DFT (r2SCAN) run on MgCd7Se6Te2 (C2) finished: unit-cell parameter a = 13.89 angstrom, unit-cell parameter b = 6.216 angstrom, unit-cell parameter c = 12.41 angstrom
hybrid DFT (HSE06) run on V₂TaN (001) surface (C2/m), slab thickness = 11.2 Å (remark: doubtful) finished: computed band gap = 0.0 eV
DFT (r2SCAN) run on Bi₂Mg (C2/m) finished: average DOS within approximately ±0.2 eV of the Fermi level = 0.375 states/eV per atom
DFT (r2SCAN) run on 2H delafossite AlCuO₂ (101̄0) surface, slab thickness = 9.9 Å finished: conduction band minimum below the vacuum level = 3.1 eV
HSEsol+SOC run on TiAl₂PbO₆ (C2/c) finished: computed minimum direct band gap = 4.492 eV, hole conductivity effective mass (directional harmonic mean) = 1.358 m₀
DFT-PBEsol run on In3Al3N2As4 (P3m1), neutral Al vacancy (site 1 of 3), 36-atom cell finished: average DOS within approximately ±0.4 eV of the Fermi level = 0.239 states/eV per atom
DFT (r2SCAN) run on FeSi (Pm3̄m) finished: unit-cell parameter a = 2.727 angstrom; vs experiment: FeSi (Pm-3m): a = 2.77 Å (film, X-ray diffraction)
hybrid DFT (HSE06) run on Rh₂Si (010) surface (Pnma), slab thickness = 7.8 Å finished: computed band gap = 0.0 eV
hybrid DFT (HSE06) run on Sc2Cu2In (P4/mbm) (remark: doubtful: it includes the strain energy of another functional's geometry) finished: enthalpy of formation = -0.4 eV per atom
mBEEF run on Ge5Se3S3 (Cm) (remark: doubtful: it includes the strain energy of another functional's geometry) finished: Ge₅Se₆–Ge₅S₆ mixing energy (C2/m endmembers as reference) = 7.348 meV per atom
DFT (r2SCAN) run on BiCa (101̄0) surface (P6₃/mmc), slab thickness = 8.4 Å (remark: doubtful) finished: workfunction = 2.9 eV
DFT (r2SCAN) run on In₂Sc₂S (112̄0) surface (R3̄m), slab thickness = 7.0 Å finished: ⟨d_NN⟩ = 2.625 angstrom, vertical distance between the film's topmost and bottommost nuclei = 5.763 angstrom, minimum atomic pair distance r_min = 2.472 angstrom
DFT (r2SCAN) run on In₃Sc₁₀Sb₃ (P6̄2m), neutral Sb-site vacancy, periodic cell with 32 atoms finished: mean outward displacement of first-shell atoms from the defect site = -0.013 angstrom, maximum host-atom displacement Δr_max = 0.103 angstrom
DFT-PBEsol run on CoNi5Si6 (Pmm2) finished: average DOS within approximately ±0.4 eV of the Fermi level = 0.287 states/eV per atom
hybrid DFT (HSE06) run on Zr₃Se₄, thin (001)-oriented layer, ≈12 Å thick, Se → Te substitution at the outermost Se sites finished: average DOS within approximately ±0.2 eV of the Fermi level = 0.264 states/eV per atom
DFT-PBEsol run on Sc6Ag5Bi (C2/m), Nb substituting for Sc (next to 6 Ag, 2 Bi and 6 Sc), 1 in 12 finished: substitutional energy = 1.7 eV
MACE-MPA-0 (machine-learned potential) run on TaBaNO₂ (Imma) finished: enthalpy of formation = -2.5 eV per atom
HISS run on Mg3RhAl3Si2 (P-62m), (10-10) surface, 11.6 Å film finished: average DOS within approximately ±0.2 eV of the Fermi level = 0.263 states/eV per atom
DFT (r2SCAN) run on AuLaSTe (Pbcm), neutral Te interstitial, 32-atom host supercell, chemical potentials taken from the elemental phases finished: ΔE_f = 2.4 eV
BEEF-vdW run on SnFeCu₂S₄ (I4̄2m) (remark: not the ground state) finished: maximum local spin moment = 3.173 Bohr magnetons
hybrid DFT (HSE06) run on Mo₂TaS₆, neutral S-site vacancy (next to 2 Mo and 1 Ta) in a sheet, 27-atom host supercell, chemical potentials taken from the elemental phases (remark: doubtful: it includes the strain energy of another functional's geometry) finished: ΔE_f = 2.8 eV
DFT-PBEsol run on GaNiZr (101̄0) surface (P6̄2m), slab thickness = 5.9 Å finished: average DOS within approximately ±0.2 eV of the Fermi level = 1.078 states/eV per atom
DFT-PBEsol run on Al₃Cu₃NbTa (P4mm), neutral Cu-site vacancy (next to 4 Al, 4 Cu and 4 Nb), 32-atom host supercell, chemical potentials taken from the elemental phases finished: ΔE_f = 1.6 eV
SevenNet-l3i5 (machine-learned potential) run on ordered Ba₀.₅Sr₀.₅TlI₃ (R3) finished: compression modulus = 13 GPa